Simulation summary

rVV10 run on C10H9N3 in P-1 (remark: doubtful) finished: hole mass (harmonic mean over directions) = 4.532 m_e
GGA-PBEsol run on In2Bi3Sb in P-6m2, -3% uniaxial strain along [0001] (remark: doubtful: the k-mesh, or the interpolation on it, may be too coarse) finished: volume = 28.4 Å³/atom
TPSS run on alpha-Mg finished: volume = 22.7 Å³/atom; vs experiment: volume = 23.24 Å³/atom (diffraction)
r2SCAN meta-GGA run on KMgIrCl6 in P312 finished: volume = 26.6 Å³/atom
HSE06 hybrid DFT run on Au2AlAsSe4 in I-4 finished: energy of formation = -0.20 eV/atom
GGA-PBEsol run on BaMg2AsBi in P3m1, Cm site ordering, fraction of unlike pairs = 50% finished: volume = 29.9 Å³/atom
GGA-PBE run on KNiIn4 in Pmma finished: energy of formation = -0.11 eV/atom
r2SCAN meta-GGA run on lacunar spinel Nb4GaS8 finished: volume = 19.4 Å³/atom; vs experiment: volume = 19.14 Å³/atom (293 K, diffraction)